RbSn2IF4 (C2/m) by DFT-HSE06 → formation energy from the elements -2.11 eV per atom
Hg3MnTe4 (P-43m) by DFT-r2SCAN → magnetization M 0.00 μ_B/atom
Y3CuGeS7 (P6_3) by r²SCANh → magnetization M 0.00 μ_B/atom
CsCdBr3 (Pnma) by HSEsol → calculated smallest direct band-gap energy E_g,dir 4.21 eV, density 4.84 g/cm³, formation energy with respect to competing phases 10 meV atom⁻¹ [measured: CsCdBr3 (P63/mmc): optical gap = 4.1 eV (experimental value quoted from earlier work); CsCdBr3 (hexagonal, P63/mmc): density = 4.77 g/cm³]
diaspore-type ScO(OH) by r²SCAN+rVV10 → density 3.31 g/cm³, formation energy with respect to competing phases -8 meV atom⁻¹, cohesive energy per atom 5.91 eV per atom [measured: ScO(OH) (orthorhombic, Cmcm): density = 3020 kg/m³]
Mn2TiO5 (Cmcm) by r²SCAN+U → magnetization M 0.00 μ_B/atom
Zr2N (P2/m) by DFT-r2SCAN → density 6.73 g/cm³, formation energy with respect to competing phases 47 meV atom⁻¹, cohesive energy per atom 6.72 eV per atom, density of states at the Fermi level 0.38 per eV per atom
Ti3Mn3GeAs2 (P-62m) by DFT-r2SCAN → average volume per atom 15.1 Å^3/atom